DFT results

L12 FeNi3 [Pm-3m] (+1.5% uniaxial strain along [001], other dimensions held) was studied in PBEsol, where its mean nearest-neighbour distance equals 2.466 Å, its distance from iron to the closest atom in its first coordination shell equals 2.466 Å and its first-shell Fe bond distance (max.) equals 2.485 Å. Measurements on TaB2 (P6/mmm) find a volume of 8.98 Å³/atom (diffraction). Within SevenNet-0 (machine-learned potential), hexagonal tantalum diboride is found to have a volume per atom of 9.3 A^3/atom. In experiments on NiSi (Pmmn), a = 3.021 Å (synchrotron powder XRD, on the paper's own axes). In experiments on unstrained NiSi (B31 (MnP type), Pnma), the density is 5.86 g/cm³. nickel monosilicide [Pmmn] (+1.5% axial strain in the [010] direction) was studied in PBEsol, where its a-axis length equals 2.924 Å, its unit cell dimension b equals 3.313 Å, its lattice constant c equals 4.675 Å, its theoretical density equals 6.365 g/cm^3, its mean nearest-neighbour distance equals 2.332 Å and its distance from silicon to the closest atom in its first coordination shell equals 2.332 Å. Within GFN1-xTB (tight binding), CuAu-I Ga₀.₅Al₀.₅As ((001)-plane biaxial strain: -1.5%) is found to have a volume per atom of 22.5 A^3/atom.